First-principles data

## Cd1 Hg4 Mg1 Te6 (space group No. 156)
r²SCAN results
remark: without LO-TO splitting
ω_max(Γ): 254 cm-1

## BaSrTiTe4 (space group P21/m)
GGA-PBEsol results
remark: doubtful
orientationally averaged electronic relative permittivity εr,∞: 8.812
long-wavelength refractive index n∞ averaged over polarisation directions: 2.969

## strontium pyrotantalate (Sr2Ta2O7) (space group No. 63)
SevenNet-0+D3(BJ) (machine-learned potential) results
cell volume per atom: 14.2 Å³ per atom
experimental value: Sr2Ta2O7 (Cmc21): volume 13.84 Å³/atom (diffraction)

## Ga4 Mn1 Re3 Si4 (space group No. 107)
r²SCAN results
remark: without LO-TO splitting
ω_max(Γ): 450 cm-1

## KBaP (space group F-43m)
PBEsol+D3(BJ) results
polycrystalline shear modulus in the Voigt-Reuss-Hill approximation: 12.48 GPa
Hill-averaged Young's modulus: 32.74 GPa
single-crystal elastic constant C11: 52.37 GPa
single-crystal elastic constant C12: 17.35 GPa
single-crystal elastic constant C44: 9.92 GPa

## InHf4N4 (space group I4/m)
HSE results
formation energy from the elements: -1.24 eV/atom

## CsGaC2S6 (space group R-3)
r²SCAN results
D_calc: 2.776 g/cc
avg. NN distance rNN: 1.970 angstrom
unit cell dimension a: 5.829 angstrom
c-axis length: 25.55 angstrom
average Ga-site bond length (6 nearest neighbors): 2.490 angstrom

## B8 Hf1 V3 (space group No. 191)
r²SCAN results
cell volume per atom: 8.3 Å³ per atom

## SrLaNb2O6 (space group I-42m)
HSE results
density of states N(E) averaged over approximately EF ± 0.2 eV: 0.283 states/eV per atom

## Al1 B1 In1 P3 (space group No. 8)
HSE results
computed minimum vertical band gap: 1.421 eV

## Br6 Cu1 Hf1 Li1 (space group No. 146), strained +1.5% in shear between [1-100] and [0001]
r2SCAN+D3(BJ)-ATM results
E_strain: 0.097 meV/atom
σ_shear: 0.076 GPa

## inverse Heusler Mn2RuSn (space group No. 216), biaxially strained by -1.5% in the (111) plane, cell otherwise fixed
r²SCAN results
lowest zone-center optical phonon frequency (negative if imaginary): 153.7 cm-1

## Br1 C2 N2 Rb1 (space group No. 12), under biaxial strain of -1.5% in the (001) plane
evGW@r2SCAN results
computed band gap: 9.31 eV

## Cd1 Hg1 Se3 Zn1 (space group No. 9)
MACE-MPA-0 (machine-learned potential) results
bulk elastic modulus: 44 GPa

## Cd1 S2 Zn1 (space group No. 31)
r²SCAN results
remark: without LO-TO splitting
ω_max(Γ): 321 cm-1

## Al1 Pt3 (space group No. 221), under biaxial strain of -1.6% in the (110) plane
GGA-PBEsol results
lowest zone-center optical phonon frequency (negative if imaginary): 96.79 cm-1

## In1 O1 Sc1 Se2 (space group No. 129)
GGA-PBEsol results
formation energy from the elements: -1.67 eV/atom

## Hf2CSb (space group R-3m), on the lattice of Ti2CSb
r²SCAN results
ρ0λ within the basal plane: 8.551 10⁻¹⁶ Ω m²
ρ0 × λ (∥ c): 17.89 10⁻¹⁶ Ω m²

## Au8 Hf1 Sc1 Zn2 (space group No. 2), pressurized to 3 GPa
MACE-MPA-0 (machine-learned potential) results
cell volume per atom: 17.6 Å³ per atom

## Ag3 Mg3 Pd2 (space group No. 189)
GGA-PBEsol results
intrinsic resistivity at 300 K: 5.2 μΩ-cm

## Si1 Zn2 (space group No. 225)
DFT-LDA results
cell volume per atom: 15.8 Å³ per atom

## As4 Si3 (space group No. 227)
MS1 results
formation energy from the elements: 0.20 eV/atom

## As4 Cu2 Si1 Sn1 (space group No. 121)
PET-OMAD-S (machine-learned potential) results
single-crystal elastic constant C44: 30.97 GPa
highest phonon frequency at q = 0 for the cell used in the calculation: 397.2 cm-1
polycrystalline Poisson's ratio ν (Hill average): 0.376
polycrystalline longitudinal sound velocity: 4.261 km s⁻¹
vt (polycrystal): 1.900 km s⁻¹
ΘD (elastic): 228.7 K

## Mg3 Pd4 Zr1 (space group No. 123)
GGA-PBEsol results
lowest zone-center optical phonon frequency (negative if imaginary): 66.86 cm-1